First-principles data

r2SCAN meta-GGA gives Ca2NdMn6Si6 (I4/mmm) (remark: 4f moments left out) a maximum magnetic moment on an individual atom of 3.48 μ_B, a magnetization of 0.00 T, a magnitude of the spin polarization at the Fermi level of 0.0 % and an energy gain of the FM state over the most stable alternative spin configuration of -160 meV per magnetic atom.
r2SCAN meta-GGA predicts that iodine azide (P21/m) has a magnetic moment of 0.00 μ_B/atom.
DFT (PBE) predicts that Rb2CrMoF6 (Fm-3m) has a magnetic moment of 0.80 μ_B/atom.
r2SCAN+rVV10 predicts that Ba2Te3Cl (Cmmm) has a heat of formation of -1.74 eV/atom.
r2SCAN meta-GGA predicts that CaUH5 (P4/mmm) (remark: the magnetic order is undecided) has a maximum magnetic moment on an individual atom of 2.21 μ_B, a magnetization of 0.45 T, a magnitude of the spin polarization at the Fermi level of 90 % and an energy gain of the FM state over the most stable alternative spin configuration of 1 meV per magnetic atom.
r2SCAN+U predicts that Mg2CoO3 (Immm) (gap: HSE06, wavelength: 400, thickness: 500) has a calculated Kane energy at the minimum direct band gap of 0.05 eV.
r2SCAN meta-GGA gives YNbO4 (I41/amd) a ρ of 4.67 g/cm³, an E_compound − E_competing phases of 121 meV per atom and an E_coh per atom of 6.99 eV/atom. Experiment gives YNbO4 (C2/c) a density of 5.52 g/cm³.
r2SCAN+U gives Cs3Mn2O6 (R3m) (remark: the magnetic order is undecided) a magnetic moment of 0.00 μ_B/atom.
r2SCAN+rVV10 predicts that KNaPbCl6 (P21) has a mass of Cl2 liberated in step 1 per unit mass of starting material of 7.4 %.
r2SCAN meta-GGA gives Li2Sc2CS2 (R-3m) a K_0 of 88 GPa.
r2SCAN meta-GGA predicts that UAsN (P4/nmm) has a maximum magnetic moment on an individual atom of 0.57 μ_B, a magnetization of 0.00 T, a magnitude of the spin polarization at the Fermi level of 0.0 % and an energy gain of the FM state over the most stable alternative spin configuration of -17 meV per magnetic atom.
r2SCAN meta-GGA gives SrCu2SiP3 (P42/mmc) a ρ of 4.22 g/cm³, an E_compound − E_competing phases of 99 meV per atom, an E_coh per atom of 3.95 eV/atom and an electronic density of states at the Fermi level N(E_F) of 0.26 per eV per atom.
HSE06 hybrid DFT gives double perovskite Sr2InSbO6 a calculated E_g of 3.63 eV. In experiments on it, the optical gap is 4.0 eV (roughly, leaving aside a weak absorption at lower energies, at room temperature, by diffuse reflectance, on a powder).
r2SCAN meta-GGA gives NaRa2OsO6 (R-3m) a magnetic moment of 0.10 μ_B/atom.
HSE06 hybrid DFT predicts that La6Sn3I2Cl4 (P-3m1) has a calculated E_g of 0.58 eV.
r2SCAN+rVV10 gives NbMoO5Br (Cm) a ρ of 4.72 g/cm³, an E_compound − E_competing phases of 61 meV per atom and an E_coh per atom of 5.75 eV/atom.